Calculations on the $\mathrm{Mo_{Fe}}$ defect in ScFeAl$_{5}$ in P4/mmm (1 in 4) with optB88-vdW (remark: doubtful: it includes the strain energy of another functional's geometry) yield a substitution energy of 1.59 eV. With LDA, we obtain for the $\mathrm{Pb_{In}}$ defect (site 2 of 3) in BiIn$_{3}$Se$_{6}$ in P2$_{1}$/m (1 in 12) (remark: doubtful) a net spin moment of the cell of 0.000 μB and a largest spin moment on one atom of 0.000 μB. Calculations on TiVN2 in P4/mmm with vdW-DF-cx yield an elastic Debye temperature of 895.8 K. Calculations on the (001) surface of SrCa2Ir in Cmcm (13.8 Å film) with mBEEF yield a density of states within about 0.2 eV of the Fermi level of 0.484 states/eV per atom. Calculations on ZrVCu$_{2}$Ga$_{4}$ in P4mm with PBEsol+DMFT yield a largest lasting moment of a d shell in the paramagnet of 0.673 μB, a largest instantaneous moment of a d shell of 2.080 μB and a mass enhancement of the quasiparticles of 1.308. With LDA, we obtain for the neutral $\mathrm{V_{Al}}$ defect in LaYGa$_{2}$Al$_{2}$ in P-3m1 (24-atom cell) a density of states within about 0.4 eV of the Fermi level of 0.626 states/eV per atom. Calculations on the (100) surface of CsGaP in Immm (5.8 Å film) with LDA (remark: doubtful: the run may have ended in a false, metastable or unconverged electronic or spin state) yield a density of states within about 0.2 eV of the Fermi level of 0.779 states/eV per atom. With DSH, we obtain for C on the N site (CN) (site 7 of 8) in Al₂GaInN₄ in P3m1 (1 in 24) a computed gap between filled and empty levels of 0.000 eV. With r²SCAN+rVV10, we obtain for the neutral $\mathrm{V_{Sc}}$ defect in Sc$_{2}$Cu$_{2}$Bi in P4/mbm (30-atom cell) a density of states within about 0.4 eV of the Fermi level of 0.578 states/eV per atom. Calculations on a sheet of BSe in Fmm2 (2 layers) with HSE06+D3 (remark: doubtful) yield a mean electron effective mass of 0.29 m_e. Calculations on L12 CrPt$_{3}$ in Pm-3m with PBEsol yield a density of states within about 0.4 eV of the Fermi level of 1.093 states/eV per atom, a spin polarisation near the Fermi level of 57.35 %, a largest spin moment on one atom of 2.651 μB, a magnetocrystalline anisotropy (positive for an easy axis) of 0.000 meV/atom, a magnetocrystalline anisotropy per volume (positive for an easy axis) of 0.000 MJ/m³ and an orbital moment of the most magnetic element of 0.138 μB. In the lab, it shows an ordered moment of 2.88 μB (for Cr, polarized neutron diffraction). With LDA, we obtain for Cu$_{11}$Sb$_{3}$ in Pm a density of states within about 0.4 eV of the Fermi level of 0.243 states/eV per atom. Calculations on the (100) surface of Sn4GeTe5 in I4 (14.7 Å film) with r2SCAN yield an ionization energy of 4.49 eV. With mTASK, we obtain for Ge5Te6 in C2/m a density of states within about 0.4 eV of the Fermi level of 0.442 states/eV per atom. With r2SCAN, we obtain for the HgSn$_{3}$SbAs(001) surface in P2$_{1}$/m (8.9 Å film) a density of states within about 0.2 eV of the Fermi level of 0.481 states/eV per atom. With LDA, we obtain for the neutral $\mathrm{Ge_{Zn}}$ defect (5-fold site) in Sr$_{2}$Zn$_{3}$SnGe$_{4}$ in P-4m2 (30-atom cell) a density of states within about 0.4 eV of the Fermi level of 0.276 states/eV per atom. With N12, we obtain for the neutral $\mathrm{V_{Rh}}$ defect (site 1 of 3) in La$_{2}$Rh$_{4}$AlGe$_{3}$ in P-4m2 (30-atom cell, from the pure elements) (remark: doubtful: it includes the strain energy of another functional's geometry) a formation energy of 2.41 eV. Calculations on the Ge$_{4}$S$_{2}$SeTe(11-20) surface in R3m (3.9 Å film) with r2SCAN yield a surface energy of 0.17 J/m2. Calculations on the (010) surface of YGe2NbO6 in Amm2 (12.4 Å film) with HSE06 yield a computed band gap of 3.75 eV. Calculations on a (001) thin film of diyttrium carbide (about 8 Å thick) with MS0 yield a work function of 2.77 eV. Calculations on the neutral $\mathrm{V_{F}}$ defect in AcGaF$_{6}$ in R-3m (24-atom cell) with LDA yield a computed widest gap near the Fermi level of 3.616 eV and a computed gap between filled and empty levels of 0.259 eV. With r2SCAN, we obtain for Sr$_{3}$Mn$_{2}$FeO$_{9}$ in P3m1 a lattice constant a of 5.387 Å and a lattice constant c of 6.592 Å. With r²SCAN+D3(BJ)-ATM, we obtain for the YSeO$_{3}$F(010) surface in P2$_{1}$/m (3.5 Å film) an electron affinity of 2.32 eV. Calculations on the neutral $\mathrm{V_{Pd}}$ defect (next to 8 Mg and 2 Pd) in SrMg$_{9}$Pd$_{3}$ in P-1 (26-atom cell) with vdW-DF-cx yield a density of states within about 0.4 eV of the Fermi level of 0.469 states/eV per atom.